rVV10 predicts that the O_i× defect in Mo3S3Se2Te (P1) (36-atom cell, chemical potentials of the pure elements) (remark: doubtful: it relaxed to a cell whose proportions differ from the given one's by over 8%) has an energy of formation of 0.8 eV. r2SCAN+rVV10 predicts that η-Mn3N2 (I4/mmm) has a DOS near E_F (about ±0.4 eV) of 0.328 states/eV per atom and a maximum local spin moment of 3.475 Bohr magnetons. Measurements on it find an ordered moment of 3.4 μB (for Mn, 11 K, neutron powder diffraction). PBEsol predicts that the Zn_Co defect in CoTlF6 (R-3) (1 out of 4) has a DOS near E_F (about ±0.4 eV) of 0.402 states/eV per atom, a degree of spin polarisation around E_F of -79.15 %, a net magnetic moment of the simulation cell (spin only) of 13 Bohr magnetons and a maximum local spin moment of 3.140 Bohr magnetons. SG4 gives the Ga_Pb defect (site 2 of 4) in SnCd2Pb4Te7 (Cm) (1 out of 12) a ΔE_sub of 0.5 eV. r2SCAN gives PtNiZr2 (Pmc2_1) a mean atomic volume of 18 Å^3/atom. HSE03 gives Nb2TaTiC3 (R3m) a calculated E_gap of 0.0 eV. r2SCAN gives the V_Sb× defect (next to 2 Al and 2 Ga) in AlGa2Sb3 (Cm) (36-atom supercell) a mean outward displacement of first-shell atoms from the defect site of -0.291 Å and a maximum displacement of a host atom from its unrelaxed position of 0.675 Å. r2SCAN predicts that MnCeSi (P4/nmm) has a cell length a of 4.150 Å and a length of lattice vector c of 6.435 Å. Measurements on it find a = 4.125 Å. r2SCAN+SOC gives Zn2AgZr(110) surface (Fm-3m) (6.8-Å-thick slab) a calculated E_gap of 0.0 eV. PBEsol predicts that NbRhCuIn (F-43m) has a K_0 of 186 GPa. HSE06 predicts that magnesium orthogermanate (Pbam) has a mean atomic volume of 10 Å^3/atom. As measured, Mg2GeO4 (Fd-3m) has a volume of 10.01 Å³/atom (diffraction). r2SCAN+SOC gives Ta3Si(100) surface (I-4) (10.2-Å-thick slab) a DOS near E_F (about ±0.2 eV) of 0.689 states/eV per atom.